First-principles data

According to PET-OMat-S+D3(BJ) (machine-learned potential), CuC4N3 (Ima2) has an atomic volume of 14.1 A^3/atom.
According to optB88-vdW, Hf3Si4C7 (R3m) (remark: doubtful: it includes the strain energy of another functional's geometry) has a ΔHf of -0.20 eV per atom.
At the r2SCAN level, Co2Ir2Ni (Cm) shows an atomic volume of 12.4 A^3/atom.
At the r2SCAN level, Sr2CuO4 (I4/mmm) (remark: without LO-TO splitting) shows a highest-frequency Γ mode without LO–TO splitting of 554 cm-1.
At the PET-OMat-S (machine-learned potential) level, CrB-type YSi (uniaxial strain ∥ [100]: +0.8%) shows a ΔE vs. the undeformed cell of 0.471 meV/atom and a uniaxial stress σ (positive in tension) of 0.886 GPa.
According to SevenNet-0 (machine-learned potential), NiCuAl2 (Cm) has a minimum optical phonon frequency ω_min at the Γ point (imaginary modes negative) of 111.4 cm-1.
At the r2SCAN level, GaAlSSe2 (Cc) (-4.5% biaxial strain in the (001) plane) shows an atomic volume of 22.4 A^3/atom.
According to MACE-MPA-0 (machine-learned potential), Y2PdGe (Amm2) has a ΔHf of -0.91 eV per atom.
According to r2SCAN, InAl3Ga2N6 (Cm) ((001) in-plane biaxial strain of -3%) has a unit cell dimension a of 5.383 angstrom, a b-axis lattice constant of 9.312 angstrom, a lattice parameter c of 5.246 angstrom, a density of 5.295 g/cm³, an average nearest-neighbor distance ⟨dNN⟩ of 1.886 angstrom and a min. In–1NN distance of 2.102 angstrom.
At the PBEsol level, zinc-blende SiGe (F-43m) (at 6 GPa) shows a bulk modulus K of 107 GPa.
At the LDA level, Rh2GaSi2 (C2/m) shows an electronic DOS in a window of about ±0.4 eV centered on the Fermi energy of 0.256 states/eV per atom.
At the r2SCAN level, HfPt2B2 (I4/mmm) (remark: without LO-TO splitting) shows a highest-frequency Γ mode without LO–TO splitting of 873 cm-1.
According to LDA, Zn6S2TeSe3 (P1) (remark: doubtful: it includes the strain energy of another functional's geometry) has a mixing enthalpy with respect to Cc Zn3SSe2 and Cc Zn3STe2 of 8.025 meV/atom.
At the r2SCAN level, In3Ga2AlP2As4 (P1) shows a ΔHf of -0.44 eV per atom.
According to PBEsol+U+D3(BJ)-ATM, cubic ZnS has an atomic volume of 19.0 A^3/atom. Experimentally, ZnS (F-43m) has a volume of 20.51 Å³/atom (diffraction).
At the LDA level, K2HfF4Br2 (C2/m) shows a calculated bandgap energy of 4.84 eV.